Mo₅Ta (space group C2/m) | r2SCAN | cell parameter a: 7.769 angstrom | unit cell dimension b: 4.487 angstrom | unit cell dimension c: 5.496 angstrom | mass per unit volume: 11.45 g/cm^3 | mean NN distance: 2.739 angstrom | mean separation ⟨d⟩ between tantalum and its 8 closest neighbors: 2.753 angstrom
zinc-blende MgSe (space group F-43m), Cd substituting for Mg, 1 in 27 | HSE06 | calculated largest energy gap near the Fermi level: 3.475 eV | calculated occupied-unoccupied gap: 3.475 eV; vs experimental value: undoped MgSe (zinc blende, F-43m): band gap 4.05 eV (300 K)
Y3Pt2Ni, (110) film, about 12 Å thick ({110} on the underlying cubic axes), with Au for the outermost Pt | SG4 (remark: doubtful) | WF: 3.10 eV
GaNiTi₄N₂ (space group P6̄m2), In-for-Ga substitution, 1 in 4 | TASK | near-Fermi-level density of states (DOS, window half-width ≈ 0.4 eV): 0.572 states/eV per atom
Ca3BPO3 (space group P63/mmc), Ge substituting for B, 1 in 6 | LDA (remark: doubtful: it includes the strain energy of another functional's geometry) | ΔE_sub: 4.48 eV
AlCdCuS₃ (010) (space group Cm), 3.8 Å film | vdW-DF2 (remark: doubtful: it includes the strain energy of another functional's geometry) | E_surf: 0.48 J/m2
Zr₆CN₂ (101̄0) (space group P3̄1m), 4.9 Å film | HSE06 (remark: doubtful: it includes the strain energy of another functional's geometry) | E_surf: 2.00 J/m2
Ru₂LaBaGe₂ (space group P4mm), neutral Ge vacancy (site 1 of 2), 24-atom cell | HSE06 (remark: doubtful: the average over energy may be far from the value at the Fermi level itself, and can even change the other way) | near-Fermi-level density of states (DOS, window half-width ≈ 0.4 eV): 0.441 states/eV per atom
2H-CuScO₂ (space group P6₃/mmc) | HSE06 | cell parameter a: 3.230 angstrom | unit cell dimension c: 11.40 angstrom; vs experimental value: a = 3.216, c = 11.409 Å (11 K, diffraction)
AgZn2AlSe4 (space group I-42m) | SevenNet-l3i5 (machine-learned potential) | bulk modulus B: 54 GPa
W₂Sc₂C₃ (001) (space group C2/m), 5.2 Å film | LDA | near-Fermi-level density of states (DOS, window half-width ≈ 0.2 eV): 0.583 states/eV per atom
Pd₃Ca₂ (space group Cmce) | r2SCAN | cell parameter a: 5.450 angstrom | unit cell dimension b: 9.521 angstrom | unit cell dimension c: 8.136 angstrom | mass per unit volume: 6.284 g/cm^3 | mean NN distance: 2.765 angstrom | smallest interatomic separation: 2.640 angstrom
ZnInLaSe₃ (space group P2₁/m) | AM05 | direction-averaged hole mass mh (harmonic mean): 0.441 m₀
hexagonal zinc sulphide, Hf-for-Zn substitution, 1 in 18 | AM05 (remark: doubtful: it includes the strain energy of another functional's geometry) | ΔE_sub: 1.79 eV
Al₂Pt₃Zr (space group P6₃/mmc), Zn-for-Al substitution, 1 in 12 | HSE06 | near-Fermi-level density of states (DOS, window half-width ≈ 0.4 eV): 0.308 states/eV per atom
GaBa₆Sb₂ (space group P31m), neutral B interstitial defect, 27-atom cell | r2SCAN | maximum displacement of a host atom from its unrelaxed position: 0.388 angstrom
NaCl-type uranium arsenide | r2SCAN | calculated bandgap energy: 0.00 eV; vs experimental value: band gap 0 eV (a metal, no gap)
Fe₃O₄ (ferroferric oxide) (space group Amm2), Zr-for-Fe substitution (site 1 of 2), 1 in 18 | PBEsol (remark: doubtful: it relaxed to a cell whose proportions differ from the given one's by over 8%) | ΔE_sub: -6.20 eV
NiBaSi (100) (space group P4/nmm), 8.0 Å film | r2SCAN | E_surf: 0.79 J/m2
CdK₂Cl₄ (100) (space group C2/m), 22.9 Å film | r2SCAN+D3(BJ) | electron affinity χ: 2.01 eV
VW2 (space group I4/mmm), Ti substituting for V, 1 in 9 | r2SCAN+rVV10 | ΔE_sub: 0.34 eV
zinc metasilicate ilmenite, Pt-for-Zn substitution, 12.5% Pt | r2SCAN | total spin magnetic moment of the cell: 2 μ_B | maximum spin magnetic moment on a single atom: 1.288 μ_B
HgEu (space group Pm3̄m), neutral Hg on the Eu site, 32-atom cell | PBEsol | spin polarization P close to the Fermi level: 79.40 % | total spin magnetic moment of the cell: 105.6 μ_B | maximum spin magnetic moment on a single atom: 6.861 μ_B
Mn₂YbGe₂ (100) (space group I4/mmm), 7.8 Å film | PBEsol | net spin moment: 0.90 μB per atom